First-principles data

Within DFT (PBE), Pt2S8SnTi (C2/m) is found to have a volume of 22 Å³/atom.
Within PET-OMat-S (machine-learned potential), CoNi2Cu (P-6m2) is found to have a Hill-averaged shear modulus G_H of 80.76 GPa, a Young's modulus (Voigt–Reuss–Hill average) of 211.0 GPa, an elastic stiffness coefficient c11 of 304.3 GPa, an elastic stiffness coefficient c12 of 142.2 GPa, an elastic stiffness coefficient c13 of 101.3 GPa and an elastic stiffness coefficient c33 of 334.8 GPa.
HgSe (P3_221) was studied in DFT (PBE) (remark: without LO-TO splitting), where its top zone-centre optical mode equals 222 cm-1. Experimentally, HgSe (F-43m) has a highest zone-centre phonon of 133 cm⁻¹ (90 K, Raman scattering).
Within DFT (PBE), 2H-AlN is found to have a compression modulus of 192 GPa. In experiments on AlN (P63mc), the bulk modulus is 210.4 GPa (wurtzite, derived from measured elastic constants).